Simulation summary

PET-OMat-S (machine-learned potential) run on InGa3SbP3 in R3m finished: Hill shear modulus = 35.27 GPa, VRH Young's modulus = 88.26 GPa, maximum zone-centre phonon frequency ω_max of the modelled cell = 316.2 cm-1, ΔE_mix vs. P4̄3m In₄SbP₃ and P4̄3m Ga₄SbP₃ = 16.09 meV atom⁻¹, VRH Poisson's ratio = 0.251, Vickers hardness predicted by an empirical model = 5.325 GPa
WC run on LiMg2Ag in Fm-3m, (110) surface, 11.8 Å film finished: average DOS within approximately ±0.2 eV of the Fermi level = 0.486 states/eV per atom
PET-OMat-S (machine-learned potential) run on thortveitite-type indium germanate (110) in C2/m, 5.3-Å-thick slab finished: γ_surf = 0.83 J/m^2
GGA-PBE run on Ti2GaSi in Pmc21 finished: a-axis length = 3.685 angstrom, b-axis length = 5.122 angstrom, unit-cell parameter c = 6.725 angstrom, crystallographic density Dx = 5.063 g/cm^3, average distance from each atom to its closest neighbor = 2.542 angstrom, minimum interatomic distance = 2.488 angstrom
GGA-PBE run on triclinic TaNbGeSe in P1 finished: ΔE_mix vs. Imm2 Nb₂GeSe and Imm2 Ta₂GeSe = -1.849 meV atom⁻¹
PET-OMAD-S (machine-learned potential) run on Zn2SeTe in P3m1, (11-20) surface, 8.3 Å film finished: γ_surf = 0.26 J/m^2
PET-OMat-S (machine-learned potential) run on orthorhombic ordered In₀.₅Ga₀.₅As (100) in Pmn2₁, 6.2-Å-thick slab finished: γ_surf = 0.51 J/m^2
HSE run on monoclinic MoTaV₂O₈ (molybdenum tantalum vanadium oxide) in Cm finished: highest spin magnetic moment among all atomic sites = 1.485 Bohr magnetons
GGA-PBEsol run on orthorhombic HfW₂TiO₈ (hafnium tungsten titanium oxide) in Cmmm finished: θD from elastic constants = 516.5 K
GGA-PBEsol run on trigonal NbMoC₂ (niobium molybdenum carbide) in P3̄m1, neutral vacancy on the Nb sublattice, 36-atom cell, μi = μi(pure element) finished: formation energy = 5.03 eV
optB88-vdW run on tetragonal intermetallic SrAl₄ in I4/mmm finished: average DOS within approximately ±0.4 eV of the Fermi level = 0.279 states/eV per atom
MACE-MPA-0+D3(BJ) (machine-learned potential) run on SnHfGeSiO8 in Pm finished: θD from elastic constants = 614.8 K
PBE+D3(BJ) run on trigonal In₂CS in P3m1, neutral S antisite on the In site (4-fold site), supercell of 36 atoms finished: computed E_gap (HOMO-LUMO) = 0.000 eV
GGA-PBEsol run on Be4SeS3 in P-43m finished: mean atomic volume = 14.8 A^3/atom
GGA-PBEsol run on rocksalt hafnium nitride in Fm3̄m, F on the N site, sublattice concentration 1/16 finished: average DOS within approximately ±0.4 eV of the Fermi level = 0.313 states/eV per atom
r²SCAN run on rhombohedral ordered Si₀.₈₇₅Ge₀.₁₂₅ in R3 finished: average DOS within approximately ±0.4 eV of the Fermi level = 0.077 states/eV per atom
GGA-PBEsol run on rhombohedral MgZn₂In₂O₆ (magnesium zinc indium oxide) in R3m finished: a-axis length = 3.420 angstrom, unit-cell parameter c = 41.64 angstrom
GGA-PBEsol run on monoclinic BaLa₂ZrO₆ (barium lanthanum zirconium oxide) in P2₁/c, (001) surface plane, 12.0-Å-thick slab finished: average distance from each atom to its closest neighbor = 2.148 angstrom, vertical distance between the film's topmost and bottommost nuclei = 10.59 angstrom, minimum interatomic distance = 1.971 angstrom
PBE+D3 run on rhombohedral BiSbSe₃ in R3m, 2D sheet, 2 monolayers (remark: doubtful) finished: E_vac − E_VBM = 5.41 eV
PBE0@PBE run on monoclinic Ga₅P₂As₂Sb (010) in Cm, 8.0-Å-thick slab finished: E_vac − E_VBM = 5.73 eV
SevenNet-l3i5 (machine-learned potential) run on cubic cadmium oxide (110) in Fm3̄m, 5.1-Å-thick slab finished: γ_surf = 1.24 J/m^2; vs expt.: CdO (Fm-3m): mean surface energy = 0.5 J/m² (rough surface enthalpy from heat of dissolution of powder, heat of solution calorimetry)
PBE+D3(BJ) run on rhombohedral bismuth triiodide, 2D sheet, 3 monolayers finished: computed direct gap Eg,dir = 2.433 eV; vs expt.: bulk BiI3 (R-3): smallest direct gap = 1.96 eV (single crystal, spectroscopic ellipsometry)
RPBE run on zincblende cadmium selenide in F4̄3m, Al on the Cd site, sublattice concentration 1/16 finished: computed E_gap (HOMO-LUMO) = 0.000 eV
DFT-LDA run on MgC2 in I4/mmm, (001) surface, 14.1 Å film finished: computed VBM–CBM gap = 1.99 eV